Calculated properties

Crystal; Space group; System; Theory; Remark; Result; measured
In2O3; Pbca; +1.5% shear strain between [100] and [001]; DFT-PBEsol; without LO-TO splitting; top optical phonon 595 cm-1; unstrained In2O3 (cubic bixbyite, Ia-3): highest zone-centre phonon 628 cm⁻¹ (powder, 300 K, Raman scattering)
orthorhombic Cu2GaAlO4; Pnnm; (001)-plane biaxial strain: -3%; TASK; -; mean electron mass 0.66 m_e; -
rhombohedral FeMn2SnO6; R3; -; DFT-PBE; not the ground state; volume 11.1 Å³/atom; -
ZrSnTe4; -; sheet, strained +1.6% along both in-plane axes; r²SCAN+D3(BJ); -; "energy relative to the unstrained cell 4.719 meV/atom; mean in-plane stress, positive in tension 0.906 N/m"; -